First-principles data

| formula | symmetry | system | method | remark | result | experiment |
|---|---|---|---|---|---|---|
| TiSiC2 | P-4m2 | - | MS-PBEl | - | computed maximum gap around the Fermi energy 0.816 eV; computed electronic gap between occupied and empty levels 0.816 eV | - |
| Sc2CrF8 | C2/m | - | GGA-PBEsol | - | formation enthalpy -3.42 eV per atom | - |
| Ga2AlB2As5 | R3m | Ge-on-Ga substitution (GeGa) (site 2 of 2), sublattice concentration 1/6 | r2SCAN+D3(BJ) | doubtful: it includes the strain energy of another functional's geometry | energy of substitution 1.60 eV | - |
| HfTiSi | Pnma | (010) surface, 9.1 Å film | HSE | - | work function φ 3.72 eV | - |
| Hf2Ti3Al2C3 | R-3m | neutral Al antisite on the Ti site (AlTi) (6-fold site), 40-atom supercell, referenced to the pure elements | vdW-DF2 | doubtful: it includes the strain energy of another functional's geometry | defect formation enthalpy ΔHf 2.67 eV | - |
| heazlewoodite-type nickel subselenide | - | (0001) surface, t_film = 19.0 Å | r²SCAN | - | mean nearest-neighbour (NN) spacing 2.349 Å; film thickness measured between the outermost atomic centers 18.04 Å; minimum atomic pair distance r_min 2.313 Å | - |
| Ca9Bi3N2 | P-3m1 | neutral Ca vacancy (13-fold site), 28-atom cell | r²SCAN | doubtful: the average over energy may be far from the value at the Fermi level itself, and can even change the other way | N(E) within ~0.4 eV of EF 0.128 states/eV per atom | - |
| KPH | P1 | - | r2SCAN50 | - | computed band gap 4.98 eV | - |
| ZrSnTe4 | Imma | (110) surface, t_film = 14.0 Å | r2SCAN+SOC | - | VBM depth below vacuum 5.41 eV | - |
| FrPbCO3F | P-6m2 | (11-20) surface, t_film = 8.1 Å | r2SCAN+rVV10 | doubtful: the cells may differ in a second way, such as a distortion that only some of them made, so their differences needn't come from the stated change | surface energy γ 0.36 J/m^2 | - |
| Ta3Nb8 | C2/m | (001) surface, 6.2 Å film | r²SCAN | - | N(E) within ~0.2 eV of EF 1.038 states/eV per atom | - |
| Ti3Co2IrRh3Al3 | Imm2 | - | r²SCAN | - | atomic volume 13.5 Å^3/atom | - |
| W3Mo13 | Amm2 | neutral vacant Mo site (VMo) (site 2 of 7), 32-atom supercell, Mo-rich conditions | LDA | doubtful: it includes the strain energy of another functional's geometry | defect formation enthalpy ΔHf 3.41 eV | - |
| Sc5Ga2Si | Fmmm | - | HSE | - | N(E) within ~0.4 eV of EF 0.692 states/eV per atom | - |
| antiperovskite Ba3SnO | Pm-3m | Si-on-Sn substitution (SiSn), sublattice concentration 1/7 | r²SCAN | - | a 5.455 Å; ⟨d⟩ from the doped site to its 12 NNs 3.821 Å; relative change in volume per atom -0.763 % | - |
| Y3Fe4Si4 | I-42m | Ti-on-Y substitution (TiY), sublattice concentration 1/9 | LDA | - | N(E) within ~0.4 eV of EF 0.856 states/eV per atom | - |
| Cr3Sn | Pm-3n | - | HISS | - | atomic volume 12.9 Å^3/atom | - |
| Ni3Te2Se4 | C2/m | (010) surface, 3.7 Å film | HSE03 | doubtful: it includes the strain energy of another functional's geometry | surface energy γ 0.40 J/m^2 | - |
| Y2O2BrI | P4mm | - | rVV10 | - | atomic volume 22.5 Å^3/atom | - |
| CoGaGe | Pnma | - | AM05 | - | N(E) within ~0.4 eV of EF 0.589 states/eV per atom | - |
| La2Ni3Si2 | C2/m | - | HSE12 | - | N(E) within ~0.2 eV of EF 0.475 states/eV per atom | - |
| Ir2Co2NiAl5 | - | (110) film, about 8 Å thick ({101} on the underlying tetragonal axes), with Si for the outermost Al | r²SCAN | - | work function φ 4.63 eV | - |
| KNaPdS2 | Cmc2_1 | (010) surface, t_film = 5.5 Å | HISS | - | computed band gap 2.56 eV | - |
| Ti4AuZnC2 | P-6m2 | (11-20) surface, 7.6 Å film | HISS | - | N(E) within ~0.2 eV of EF 0.383 states/eV per atom | - |
| AuAg6Zn2 | C2/m | (110) surface, t_film = 11.4 Å | LDA | - | work function φ 4.37 eV | - |
| LaSc2Ga2 | I4/mmm | (100) surface, t_film = 6.6 Å | GGA-PBEsol | - | computed band gap 0.00 eV | - |
| PbSnSTe | P21/m | - | PET-OMAD-S (machine-learned potential) | - | formation enthalpy -0.40 eV per atom | - |
| LaAg3Al | I4mm | Sn-on-Al substitution (SnAl), sublattice concentration 1/5 | HSE | - | energy of substitution -0.59 eV | - |
| NaAgMnTe2 | P3m1 | As-on-Te substitution (AsTe) (next to 1 Ag and 3 Mn), sublattice concentration 1/12 | TASK | not the ground state; doubtful: the moment doesn't fit the electron count, so bands are partly filled on this k-mesh | computed maximum gap around the Fermi energy 1.608 eV; computed electronic gap between occupied and empty levels 0.000 eV | - |
| calcium fluorotitanate | C2/m | - | r2SCAN+rVV10 | - | atomic volume 17.3 Å^3/atom | CaTiF6 (R-3m): volume 16.99 Å³/atom (diffraction) |
| GaAlBi2 | R3m | (11-20) surface, t_film = 9.0 Å | HISS | - | computed minimum direct band gap 1.017 eV | - |
| O2I | P2_1/c | neutral vacant O site (VO) (site 3 of 4), cell size N_atoms = 24 | DSH | - | computed maximum gap around the Fermi energy 3.257 eV; computed electronic gap between occupied and empty levels 3.257 eV | - |